Calculated properties

When BiHgSbS4 [C2/m, monoclinic] is calculated with r2SCAN+rVV10, the formation energy per atom is -0.35 eV atom⁻¹.

We ran r2SCAN+U+rVV10 on FeRu2(CO)6Cl6·2H2O [P21/c] and found that its formation energy per atom is -0.97 eV atom⁻¹.

We ran DFT-r2SCAN on the Sc-Rh-Ir compound ScRh6Ir [Fm-3m, cubic] and found that its formation energy per atom is -0.39 eV atom⁻¹.

We ran r2SCAN+U on Fr2TlMo3F12 (francium thallium molybdenum fluoride) [R-3m, rhombohedral] and found that its formation energy per atom is -2.78 eV atom⁻¹.

When ordered Hg0.5Cd0.5S [I-42d, tetragonal] is calculated with r2SCAN+rVV10, the formation energy per atom is -0.49 eV atom⁻¹.

When CsAg(SeO4)2 [C2/m] is calculated with DFT-r2SCAN, the formation energy per atom is -0.78 eV atom⁻¹.

When GaSnF5 (gallium tin fluoride) [C2/c, monoclinic] is calculated with DFT-r2SCAN, the formation energy per atom is -2.67 eV atom⁻¹.

We ran r2SCAN+rVV10 on Rb6AuI3Cl2 [C2/m, monoclinic] and found that its formation energy per atom is -1.63 eV atom⁻¹.

When TiCo4Au [F-43m] is calculated with DFT-r2SCAN, the formation energy per atom is -0.14 eV atom⁻¹.

We ran DFT-r2SCAN on thallium dihydrogen arsenate (TlH2AsO4) [I-42d, tetragonal] and found that its formation energy per atom is -1.17 eV atom⁻¹.

When potassium hexachlorotantalate(IV) (K2TaCl6) [Fm-3m, cubic] is calculated with r2SCAN+rVV10, the formation energy per atom is -1.95 eV atom⁻¹. Experimentally, it has a formation enthalpy of -1684 kJ/mol (powder, 298.15 K, National Bureau of Standards evaluation of thermochemical measurements).

We ran DFT-r2SCAN on the Hf-Mn-Ru compound Hf4MnRu3 [Pmmm, orthorhombic] and found that its formation energy per atom is -0.65 eV atom⁻¹.

We ran r2SCAN+U on MnAl2(PO4)2F2·5H2O [P-1, triclinic] and found that its formation energy per atom is -2.05 eV atom⁻¹.

When the Mo-Co-Ni compound MoCoNi14 [Amm2, orthorhombic] is calculated with DFT-r2SCAN, the formation energy per atom is 0.06 eV atom⁻¹.

When TlPbRuCl6 (thallium lead ruthenium chloride) [P-31c, trigonal] is calculated with r2SCAN+rVV10, the formation energy per atom is -1.06 eV atom⁻¹.

We ran DFT-r2SCAN on the Ag-Zn-Al compound Ag2Zn2Al3 [P2_1/c, monoclinic] and found that its formation energy per atom is 0.07 eV atom⁻¹.

When Sc5SeS4 [Immm] is calculated with DFT-r2SCAN, the formation energy per atom is -2.04 eV atom⁻¹.

We ran DFT-r2SCAN on Ca2Ni3AgSb4 (calcium nickel silver antimonide) [P-4m2, tetragonal] and found that its formation energy per atom is -0.49 eV atom⁻¹.

We ran DFT-r2SCAN on Ba2Au4Ge3Bi [P-4m2, tetragonal] and found that its formation energy per atom is -0.52 eV atom⁻¹.

We ran DFT-r2SCAN on the La-Pd-In compound LaPd8In2 [C2/m, monoclinic] and found that its formation energy per atom is -0.56 eV atom⁻¹.

We ran DFT-r2SCAN on the Hf-Ir-Pd-Al compound Hf3IrPd2Al3 [P-62m, hexagonal] and found that its formation energy per atom is -0.82 eV atom⁻¹.

When CuCdF5 (copper cadmium fluoride) [P-1, triclinic] is calculated with DFT-r2SCAN, the formation energy per atom is -2.00 eV atom⁻¹.

When the Sc-Mg-Pt compound Sc4MgPt5 [P4/mmm, tetragonal] is calculated with DFT-r2SCAN, the formation energy per atom is -1.24 eV atom⁻¹.

We ran DFT-r2SCAN on CsNpV2O8 [C2/m] and found that its formation energy per atom is -2.76 eV atom⁻¹.

When AgCuF5 (silver copper fluoride) [P-1, triclinic] is calculated with DFT-r2SCAN, the formation energy per atom is -1.53 eV atom⁻¹.

When the Mg-Au-Al compound Mg8Au2Al [Imm2, orthorhombic] is calculated with DFT-r2SCAN, the formation energy per atom is -0.28 eV atom⁻¹.

When FrTiPo2 [C2/c, monoclinic] is calculated with r2SCAN+rVV10, the formation energy per atom is -0.81 eV atom⁻¹.

We ran r2SCAN+rVV10 on Ba6RhSe2Br3 [C2/m, monoclinic] and found that its formation energy per atom is -1.81 eV atom⁻¹.

When Zr8Sn [I4/mmm] is calculated with DFT-r2SCAN, the formation energy per atom is -0.15 eV atom⁻¹.

We ran DFT-r2SCAN on K3Li2AlF9 (potassium lithium aluminum fluoride) [P-3m1, trigonal] and found that its formation energy per atom is -3.13 eV atom⁻¹.

We ran r2SCAN+rVV10 on LaH2Br [R-3m] and found that its formation energy per atom is -1.28 eV atom⁻¹.

When the Zr-Au-Zn compound ZrAuZn [Immm, orthorhombic] is calculated with DFT-r2SCAN, the formation energy per atom is -0.52 eV atom⁻¹.